First-principles data

SiGe (space group Fmmm), at 2 GPa; DFT (PBEsol) (remark: without LO-TO splitting); top zone-centre optical mode: 500 cm-1 [experiment: Si0.5Ge0.5 (diamond-type random alloy, Fd-3m): highest zone-centre phonon = 490 cm⁻¹ (film, 300 K, Raman scattering)]
Sr2PdPtPb6 (space group Amm2, no. 38); optB88-vdW; N(E) within ~0.2 eV of EF: 0.400 states/eV per atom
LuAg2GaS4 (space group I-4, no. 82); DFT (PBEsol); lowest q = 0 optical phonon frequency ν_opt (minus sign if imaginary): 27.32 cm-1
SrTl (space group Pm-3m, no. 221); DFT (PBEsol); density: 7.436 g cm⁻³; average nearest-neighbor distance ⟨dNN⟩: 3.486 Å; cell length a: 4.025 Å; mean Tl-site bond distance (CN = 8): 3.486 Å [experiment: a = 4.024 Å (CsCl type)]
SrLaYAg (space group P4mm, no. 99), lattice fixed to that of CaLaYAg; r2SCAN meta-GGA; ρλ along the c-axis: 29.11 10⁻¹⁶ Ω m²
TiMoZn4 (space group F-43m, no. 216); revTPSS; N(E) within ~0.2 eV of EF: 0.442 states/eV per atom
Sc2PBi (space group P63/mmc, no. 194), 0.5 GPa; DFT (PBEsol); atomic volume: 21.5 Å^3/atom
magnesium metastannate (space group R3c, no. 161); TM; E_form: -2.27 eV per atom
Ra3Sr3S2O4 (space group P-1, no. 2); r2SCAN meta-GGA; atomic volume: 24.5 Å^3/atom
AuAg3 (space group I4/mmm, no. 139), under biaxial strain of -1% in the (001) plane; HSE06 hybrid DFT; calculated electronic band gap: 0.00 eV
La3LuSe4F4 (space group Imm2, no. 44); PET-MAD-S 1.6 (machine-learned potential); vt (polycrystal): 1.704 km s⁻¹; θD^el: 194.6 K
NiAs-type aluminium arsenide, under biaxial strain of -1.2% in the (0001) plane; DFT-LDA; atomic volume: 17.4 Å^3/atom [experiment: unstrained AlAs (F-43m): volume = 22.67 Å³/atom (diffraction)]
RuAuSn4 (space group P4/mmm, no. 123); DFT (PBEsol); E_form: -0.16 eV per atom
Pb2Be2SSe3 (space group P3m1, no. 156); r2SCAN meta-GGA; atomic volume: 25.0 Å^3/atom
ScFePt2 (space group C2/m, no. 12); HSE06 hybrid DFT; magnetic moment: 0.76 μB/atom
VSnS2Se2 (space group P-3m1, no. 164), under biaxial strain of -2% in the (0001) plane; OFR2; N(E) within ~0.2 eV of EF: 0.278 states/eV per atom; DOS spin polarization near EF: 85.06 %; maximum site-projected spin moment: 1.281 μ_B
Rb2CaMgSb2 (space group P-4m2); r2SCAN meta-GGA (remark: without LO-TO splitting); top zone-centre optical mode: 221 cm-1
Nb5Ni (space group Cmmm, no. 65), 20 GPa; r2SCAN meta-GGA; cell length a: 4.422 Å; b: 12.95 Å; c-axis lattice parameter: 3.203 Å; density: 9.475 g cm⁻³; average nearest-neighbor distance ⟨dNN⟩: 2.643 Å; smallest first-neighbour distance of nickel: 2.643 Å
potassium metaaluminate (space group P63/mmc, no. 194); r2SCAN+D3(BJ)-ATM; E_form: -2.65 eV per atom [experiment: KAlO2 (Pbca): formation enthalpy = -1141 kJ/mol (298 K)]
MoNb2Al9 (space group Fmmm, no. 69); DFT (PBEsol) (remark: without LO-TO splitting); top zone-centre optical mode: 394 cm-1
BaSrC2O6 (space group P21/m, no. 11); DFT (PBEsol); calculated electronic band gap: 4.60 eV
SrSnN2 (space group I-42d, no. 122); SOGGA (remark: without LO-TO splitting); top zone-centre optical mode: 658 cm-1
NbTiGeSi3 (space group C2, no. 5), lattice fixed to that of HfTiGeSi3; r2SCAN-L; N(E) within ~0.2 eV of EF: 0.299 states/eV per atom
CoGeN2 (space group P63/mmc, no. 194); DFT (PBEsol); E_form: 0.30 eV per atom
PbZn5S4Te2 (space group Cm, no. 8); DD-r2SCANH+SOC; calculated direct band gap: 2.314 eV
In2BAlSb2P2 (space group P1, no. 1); PET-OMat-S (machine-learned potential); θD^el: 309.9 K
Ti3NbPd2 (space group P4/mmm, no. 123); r2SCAN meta-GGA; bulk elastic modulus: 154 GPa
SrH2PbO2BrCl (space group Cm, no. 8), uniaxially strained by +3% along [100], zero transverse strain; HSE06 hybrid DFT; calculated electronic band gap: 4.35 eV
Ta2CN (space group P-3m1, no. 164); r2SCAN meta-GGA; atomic volume: 11.2 Å^3/atom
Al2NP (space group P3m1, no. 156), under biaxial strain of -0.5% in the (0001) plane; HSE06 hybrid DFT; calculated direct band gap: 0.595 eV
Cd2SnPbBi4 (space group I-4, no. 82); DFT-LDA; bulk elastic modulus: 39 GPa
Mg2Al2S3Te2 (space group P-3m1, no. 164), under biaxial strain of -0.8% in the (0001) plane; HSE06+D3; lowest q = 0 optical phonon frequency ν_opt (minus sign if imaginary): 30.19 cm-1